Calculated properties

When InBi [P-6m2] (+2% uniaxial strain along [0001], other dimensions held) is calculated with DFT-PBEsol (remark: doubtful: the k-mesh, or the interpolation on it, may be too coarse), the density of electronic states g(E) within roughly 0.2 eV on either side of the Fermi level is 0.534 states/eV per atom.
When FeNiPt₆ [P4/mmm] is calculated with DFT-PBEsol, the formation energy is -0.1 eV atom⁻¹.
When GaSc₅Te₄ [I4/m] (pressurized to 0.5 GPa) is calculated with DFT-PBEsol, the density of electronic states g(E) within roughly 0.2 eV on either side of the Fermi level is 0.490 states/eV per atom.
When ordered Pb₂SnS₁.₅Se₁.₅ [Cm] (biaxially strained by -0.5% in the (100) plane) is calculated with PET-OMAD-S (machine-learned potential), the cell volume per atom is 26 Å3/atom.
We ran DFT-PBEsol on HfSnPt2S8 [C2/c] and found that its cell volume per atom is 21 Å3/atom.
When SnCdSSe [P2/m] is calculated with DFT (LDA), the cell volume per atom is 22 Å3/atom.
We ran HSE06+D3 on B₄CCl₆O [R3m] and found that its lattice constant a is 11.21 Å, its c-axis lattice parameter is 7.607 Å, its ρ is 1.707 g/cm3 and its avg. NN distance r_NN is 1.613 Å. Measurements on it find a = 11.15, c = 7.586 Å (292 K, diffraction).
We ran PET-OMat-S (machine-learned potential) on Ni₄SbZr [F-43m] (biaxially strained by -1.2% in the (001) plane) and found that its cell volume per atom is 14 Å3/atom.
We ran PET-OMat-S (machine-learned potential) on CoPd4Ni2Cu [P4mm] and found that its lowest zone-center optical phonon frequency (negative if imaginary) is 63.99 cm-1.
We ran DFT-HSE06 on In₂Ir₂NiSiTi₃ [Ama2] (remark: doubtful: it includes the strain energy of another functional's geometry) and found that its configurational energy (Amm2 ordering taken as zero) is 38.27 meV per atom.
When CdLa₆SiZn₄ [Cmmm] is calculated with PET-MAD-S 1.6 (machine-learned potential), the cell volume per atom is 27 Å3/atom.
When Hf4ScGaN2 [P-6m2] (-1% uniaxial strain along [1-100]) is calculated with PET-MAD-S 1.6 (machine-learned potential), the cell volume per atom is 17 Å3/atom.
When CuNi₂Pd₂ [Cmcm] is calculated with DFT-PBEsol, the net magnetization is 0.4 μB/atom.
We ran DFT-PBEsol on Pd₂Si₂U [I4/mmm] (biaxially strained by +1.2% in the (001) plane) and found that its strain along the (001) plane normal is -1.194 %.
When AlGaInTe₄ [P-4] (P-4 ordering, 67% unlike pairs) is calculated with DFT-PBEsol, the cell volume per atom is 33 Å3/atom.
We ran DFT-PBEsol on Cu₅W [Amm2] and found that its cell volume per atom is 12 Å3/atom.
We ran DFT-r2SCAN on Co₇Mo₃NbW₂ [R3m] (biaxially strained by -3.6% in the (0001) plane) and found that its cell volume per atom is 13 Å3/atom.
We ran DFT-r2SCAN on Al₂BaO₆Zr [I-42m] and found that its ρ is 5.861 g/cm3, its avg. NN distance r_NN is 2.017 Å, its lattice constant a is 5.312 Å, its c-axis lattice parameter is 7.602 Å and its mean Zr-site bond distance (CN = 4) is 2.130 Å.
We ran r2SCAN+D3(BJ) on PtS₁₀Sn₂V₂ [P-3m1] and found that its net magnetization is 0.1 μB/atom.
When Co₃Mo [R-3m] (using the TaCo₃ cell parameters) is calculated with DFT-r2SCAN, the density of electronic states g(E) within roughly 0.4 eV on either side of the Fermi level is 0.769 states/eV per atom, the near-E_F spin polarization is 1.68 % and the maximum local spin moment is 0.968 μ_B.
When Ruddlesden-Popper distrontium titanate [I4/mmm] (biaxially strained by +0.5% in the (001) plane) is calculated with mBJ, the calculated energy gap is 2.9 eV. As measured, unstrained Sr2TiO4 (I4/mmm) has a band gap of 3.52 eV (powder, 295 K, diffuse reflectance).
We ran SevenNet-0 (machine-learned potential) on MgZnSn2As4 [Ama2] and found that its bulk modulus B is 45 GPa.
We ran DFT-PBEsol on Ag₅O₄PTe [P4/nmm] and found that its arithmetic mean of the Voigt and Reuss shear moduli is 23.45 GPa, its VRH-averaged elastic modulus E is 63.89 GPa, its C11 is 93.05 GPa, its C12 is 68.03 GPa and its C13 is 67.30 GPa.
When Al₄Co₂Ru [R3m] is calculated with DFT-PBEsol, the net magnetization is 0.1 μB/atom.